First-principles data

Formula  Space group  System  observed  Method  Remark  Result
Co2Zn2Ni3  #160  -  -  SevenNet-l3i5 (machine-learned potential)  -  volume per atom 11.7 Å³ per atom
CoPd2  #62  -  -  EAM (force field)  -  volume per atom 13.7 Å³ per atom
BAlN2  #29  -3% isotropic strain within the (001) plane  -  TPSS  -  directionally averaged hole effective mass (harmonic mean) 0.724 mₑ; strain energy 29.68 meV/atom; avg. in-plane stress (+ = tension) -20.72 GPa
Au7Ni2In2  #71  -  -  DFT-r2SCAN  -  density 14.82 g/cm³; ⟨d_NN⟩ 2.762 Å; unit-cell parameter a 3.889 Å; b-axis length 7.846 Å; c-axis lattice parameter 12.68 Å; mean distance between the nickel site and the 12 closest atoms 2.847 Å
TaW3SSe7  P3m1  -1.5% uniaxial strain along [11-20]  -  vdW-DF-cx  -  DOS near E_F (about ±0.4 eV) 0.202 states/eV per atom
Ba2La2O5  #14  -  -  DFT-r2SCAN  doubtful  directionally averaged hole effective mass (harmonic mean) 3.990 mₑ
CrGaBr2F  #123  AFM stacking of FM (100) layers  -  DFT-PBEsol  -  density 4.652 g/cm³; ⟨d_NN⟩ 2.481 Å
IrCoSi  P4/nmm  -  -  DFT-r2SCAN  -  lowest zone-centre optic mode frequency (negative when imaginary) 75.77 cm^-1
CrRh5  #123  +1.2% axial strain in the [100] direction  -  DFT-r2SCAN  -  volume per atom 13.5 Å³ per atom
lithium niobate (LiNbO3)  #99  -  LiNbO3 (R3c): volume = 10.62 Å³/atom (diffraction)  DFT-r2SCAN  -  volume per atom 12.5 Å³ per atom
MgZn2HgS4  #82  -  -  DFT-r2SCAN  -  formation enthalpy -0.95 eV atom⁻¹
Sr3BiO6  #148  +1% [0001] uniaxial strain, lateral dimensions fixed  -  OFR2  doubtful: the average over energy may be far from the value at the Fermi level itself, and can even change the other way  DOS near E_F (about ±0.2 eV) 1.204 states/eV per atom
BaMg2LaFe  Imma  C2/m order  -  DFT-r2SCAN  -  density 4.504 g/cm³; ⟨d_NN⟩ 2.760 Å; unit-cell parameter a 7.297 Å; b-axis length 10.72 Å; c-axis lattice parameter 7.176 Å
TaCo8  #139  ferromagnetic configuration  -  DFT-HSE06  -  calculated band gap E_g 0.00 eV
Ca3MgC4N8  #166  -  -  DFT-r2SCAN  -  bulk modulus B_0 81 GPa
chromium titanium aluminum carbide (TiCr2AlC2)  #194  +1% axial strain in the [0001] direction  -  HISS  -  DOS near E_F (about ±0.4 eV) 0.180 states/eV per atom; degree of spin polarisation around E_F -20.18 %; maximum site-projected spin moment 2.338 μB